Simulation summary

When a (100) slab of SnGa2AuSr (space group Imm2) (film 4.4 angstroms in thickness) is calculated with r2SCAN, the average nearest-neighbor distance ⟨dNN⟩ is 2.725 Å, the extent of the slab's atomic coordinates along the surface normal is 2.690 Å and the separation of the closest pair of atoms is 2.552 Å.

When the (100) surface of YMn2PN (space group Cmcm) (3.6 Å film) is calculated with HSE12s, the total magnetic moment per atom is 1.9 μB/atom.

In experiments on undoped Lu2Si2O7 (C2/m), the optical gap is 7.15 eV (10 K, exciton peak in synchrotron VUV luminescence excitation). When a substitutional scandium impurity at the lutetium site in β-Lu2Si2O7 (25% Sc-doped) is calculated with r²SCAN0+SOC, the calculated largest energy gap near the Fermi level is 7.670 eV and the calculated HOMO-LUMO energy gap ΔEHL is 7.670 eV.

We ran r2SCAN on a neutral zirconium self-interstitial in Zr2S3 (space group P-31c) (supercell of 40 atoms) and found that its largest host-atom relaxation distance is 0.075 Å.